Q: What does r2SCAN give for the iridium indium boride Ir2In2B in Immm, #71 (1.5 GPa)?
A: The cell volume per atom is 15.8 Å3/atom.

Task: estimate the WC result for Hf3Fe2Ni intermetallic in P4/mmm, #123.
Answer: cell volume per atom 15.0 Å3/atom

Q: What does PBEsol give for AgCu2AuSn2 intermetallic in I4mm, #107?
A: The cell volume per atom is 17.8 Å3/atom.

Task: estimate the SCAN result for Sc2AuIn intermetallic in P4/mmm, #123 (0.5 GPa).
Answer: cell volume per atom 20.5 Å3/atom

Q: What does PBEsol give for RbPbSbBr6 in P312, #149?
A: The cell volume per atom is 39.9 Å3/atom.

Q: What does PBEsol give for RbNaCa2AsSb in P4mm?
A: The cell volume per atom is 34.6 Å3/atom.

Q: What does r2SCAN-L give for CaAgCuSi2 in I-4m2 (at 4.5 GPa)?
A: The cell volume per atom is 16.9 Å3/atom.

Q: What does HSE06 give for CaGeP2O8 in C2/m, #12?
A: The cell volume per atom is 11.7 Å3/atom.
Measurements on CaGeP2O8 (C2/c) find a volume of 11.48 Å³/atom (293 K, diffraction).